Calculated properties

With r2SCAN+SOC, we obtain for the (100) surface of CsLi2Sb (space group Pmmn) (14.3 Å film) an ionization potential (IP) of 3.43 eV.
Calculations on a Mg_Al^0 center in Al2Pd4Mg3 (space group P-3m1) (36-atom cell, from the pure elements) with r2SCAN+SOC (remark: doubtful: it includes the strain energy of another functional's geometry) yield an energy of formation of 0.42 eV.
Calculations on a neutral C interstitial in RuCu4Al10 (space group I4/mmm) (30-atom cell) with HSE06 yield a density of electronic states g(E) within roughly 0.4 eV on either side of the Fermi level of 0.232 states/eV per atom.
With vdW-DF2, we obtain for Sc10Ge3As3 (space group P-62m) a density of electronic states g(E) within roughly 0.4 eV on either side of the Fermi level of 0.777 states/eV per atom.
With PET-OMat-S (machine-learned potential), we obtain for a Ni_Al center (next to 8 Al and 4 Ti) in HfGa2-type Al2Ti (1 in 16) a substitutional energy of -0.04 eV.
Calculations on the (110) surface of Ru3PtGeSi3 (space group P4mm) (6.3 Å film) with r²SCAN yield a surface formation energy of 1.02 J m-2.
With r2SCAN+SOC, we obtain for LaRhBN (space group P4/nmm) a density of electronic states g(E) within roughly 0.2 eV on either side of the Fermi level of 0.204 states/eV per atom.
Calculations on the (10-10) surface of C14 TiCr2 (space group P63/mmc) (4.2 Å film) with HSE06 yield a calculated energy band gap of 0.00 eV.
Calculations on Bi substituting for Sb in Al5NAs3Sb (space group P1) (1 in 4) with r²SCAN (remark: doubtful: it includes the strain energy of another functional's geometry) yield a substitutional energy of 0.69 eV.
With SevenNet-l3i5 (machine-learned potential), we obtain for Zn6Ag2Ir (space group C2/m) a VRH shear modulus G of 18.08 GPa, an isotropic Young's modulus in the Voigt–Reuss–Hill (VRH) scheme of 51.42 GPa, a highest zone-center phonon frequency of the computed cell of 178.6 cm^-1, a VRH Poisson's ratio of 0.422, a speed of sound (longitudinal, polycrystalline) of 3.708 km/s and an aggregate shear-wave velocity VS of 1.363 km/s.
With r2SCAN+rVV10, we obtain for a sheet of 2H-tungsten ditelluride (space group P6_3/mmc) (3 layers) an ionization potential (IP) of 4.83 eV.
Calculations on CaF2 (space group P42/mnm) with PBE0 yield an atomic volume of 16.0 A^3/atom. Experiment gives CaF2 (Fm-3m) a volume of 13.59 Å³/atom (298 K, diffraction).